{"formula": "α-MnS", "case": "P = 6 GPa", "measured": "MnS (rock salt, Fm-3m) at ambient pressure: highest zone-centre phonon = 185 cm⁻¹ (infrared reflectance)", "xc": "revPBE", "remark": "not the ground state; without LO-TO splitting", "highest zone-center phonon [cm⁻¹]": 254}
{"formula": "WSiGeO6", "sg": "P2, #3", "xc": "MACE-MPA-0 (machine-learned potential)", "remark": "doubtful: it relaxed to a cell whose proportions differ from the given one's by over 8%; without LO-TO splitting", "highest zone-center phonon [cm⁻¹]": 935}
{"formula": "Si3Ge13", "sg": "P3m1", "xc": "GFN1-xTB (tight binding)", "remark": "without LO-TO splitting", "highest zone-center phonon [cm⁻¹]": 320}
{"formula": "Ge3Si8C", "sg": "Cm", "xc": "GFN1-xTB (tight binding)", "remark": "without LO-TO splitting", "highest zone-center phonon [cm⁻¹]": 552}